DFT results

At the DFT-PBEsol level, BaCa in Fd-3m shows a volume of 47.8 Å³/atom. At the vdW-DF2 level, Zn2SSe in Cm shows a volume of 23.6 Å³/atom. At the DFT-r2SCAN level, Mo4C3 in R3m shows a volume of 11.2 Å³/atom. When unstrained TaIrSi (Pnma) is measured, the volume is 14.64 Å³/atom (diffraction). At the DFT-PBEsol level, TaIrSi in F-43m (-3% [111] uniaxial strain) shows a volume of 16.9 Å³/atom. According to DFT-r2SCAN, Al4BAs3Sb2 in R3m (at 2 gigapascals) has a volume of 23.1 Å³/atom. According to DFT-r2SCAN, MnWV4 in I-4m2 has a volume of 13.9 Å³/atom. According to rVV10, HfZrS3Te in Cm (biaxially strained by -1.5% in the (100) plane) has a volume of 25.0 Å³/atom. At the r2SCAN+D4 level, La4O in Pm-3m shows a volume of 27.8 Å³/atom. At the DFT-r2SCAN level, Hf5Se in C2/m shows a volume of 21.0 Å³/atom. At the HSE06+D3(BJ) level, Sc4O4I3Br in Cm shows a volume of 20.7 Å³/atom. At the DFT-PBEsol level, Ni3In in P63/mmc (-0.8% [1-100] uniaxial strain) shows a volume of 12.5 Å³/atom. According to DFT-PBEsol, Ti2MoRu9 in P-3m1 has a volume of 13.8 Å³/atom.